Calculated properties

[GGA-PBE] Fe₂Co₃Ni in Cm, no. 8, biaxially strained by +0.75% in the (100) plane: total density of states (TDOS) at E_F = 0.942 states/eV per atom, DOS spin polarization near E_F = -67.69 %, maximum atom-resolved spin moment = 2.644 μ_B, E(ε) − E(0) = 1.040 meV/atom, ⟨σ_∥⟩ (tension positive) = 2.298 GPa
[rSCAN] Li₂FeTe₂ in P4̄m2, no. 115 (remark: not the ground state): magnetization M = 0.80 μB per atom
[MS2] SrBi₂O₆ in P3̄1m, no. 162: electron effective mass m* = 0.39 m_0
[GGA-PBE] GaSc4N5 in R-3m: K_0 = 199 GPa
[GGA-PBE] ordered Ga₀.₅Al₀.₅P in P4̄m2, no. 115, +1% equibiaxial strain in (001), other strain components zero: static dielectric constant κ = 11.9
[GGA-PBE] B2 NiBe: density of states N(E) averaged over approximately E_F ± 0.2 eV = 0.483 states/eV per atom, Fermi-surface average of v_F = 4.176 10⁵ m/s
[GGA-PBE] CaHfFe4 in P-6m2, no spin (remark: doubtful): lattice parameter c = 8.179 Å, density ρ = 8.663 g/cc
[SevenNet-0 (machine-learned potential)] InNbO₄ in Cmmm, no. 65: volume = 12.9 Å^3/atom; vs experimental value: InNbO4 (P2/c): volume = 11.96 Å³/atom (diffraction)
[optB88-vdW] TiGe₂O₆ in C2, no. 5, +3% [001] uniaxial strain, lateral dimensions fixed: electron effective mass m* = 1.48 m_0
[WC] fluorite-type LuH₂, biaxially strained by -3% in the (001) plane: lowest optical phonon frequency at Γ (imaginary shown as negative) = 1046 cm⁻¹
[vdW-DF-cx] InVAs₂I₂ in Cm, no. 8: maximum atom-resolved spin moment = 0.922 μ_B
[GGA-PBE] moissanite-6H (SiC), biaxially strained by +1% in the (101̄0) plane: direction-averaged hole mass m_h (harmonic mean) = 0.652 m_0, E(ε) − E(0) = 3.283 meV/atom, ⟨σ_∥⟩ (tension positive) = 5.168 GPa; vs experimental value: unstrained SiC (6H, P63mc): hole mass = 1 m_e